Computed values

compound; symmetry; method; atomic volume [Å³/atom]; experimental value
potassium silver fluoride K3AgF4; P6_3/mmc; r2SCAN; 17.4; -
Ru-Ir-Cu-Al compound RuIr2Cu2Al4; I-4m2; PBEsol; 15.6; -
Ge2 Se1 Te1; Pmc2_1; r²SCAN+rVV10; 26.0; -
Cd2 Cu4 Se5 Si2 Te3; Cm; r2SCAN; 24.9; -
ZrAu2Ga; Fm-3m; r²SCAN+SOC; 18.0; -
C4 Cr4 Mo2 Nb1 Zr1; I4mm; r2SCAN; 11.5; -
Ba2 Ge2 O1 Y2; I4/mmm; r2SCAN; 27.6; -
potassium sodium lanthanum iodide KNa2LaI6; R3; PBEsol; 42.1; -
La-Rh-In-Ga compound La3Rh2InGa2; Amm2; r2SCAN; 24.2; -
Mg-Y-Zn-Al compound MgY4Zn2Al; R-3m; r²SCAN+D3(BJ)-ATM; 23.8; -
Ca-Y-Au compound Ca2YAu3; Cmmm; r²SCAN+SOC; 23.1; -
GaAl2PSb2; Cm; HSE06; 25.9; -
MgCu2In; Fm-3m; r2SCAN; 15.6; -
Mn4Fe2PtNi3; P4mm; PBEsol; 11.4; -
Ca3Sb2P; P63; PET-OMat-S (machine-learned potential); 30.1; -
normal spinel MgGa2O4; -; r2SCAN; 10.4; -
Al2Te5; C2/m; r²SCAN+D3(BJ); 32.5; -
V-Pt compound VPt3; P6_3/mmc; PBEsol; 14.4; VPt3 (Pm-3m): volume = 14.59 Å³/atom (diffraction)
Zr-Bi compound ZrBi; P4/nmm; r2SCAN; 25.9; ZrBi (Cmcm): volume = 24.80 Å³/atom (293 K, diffraction)
HfIrNi2Ge2; P4mm; optPBE-vdW; 14.7; -
Hf-Co-Al compound Hf2Co3Al; P6_3/mmc; SevenNet-l3i5 (machine-learned potential); 14.2; -
Nb-V-Ir compound Nb2VIr5; Amm2; PET-OMat-S (machine-learned potential); 15.2; -
Ag1 Al2 Au2 Cu1 In2 Te8; C2; LC-ωPBE; 29.7; -
AgSnSb; Pbca; PBEsol; 24.5; -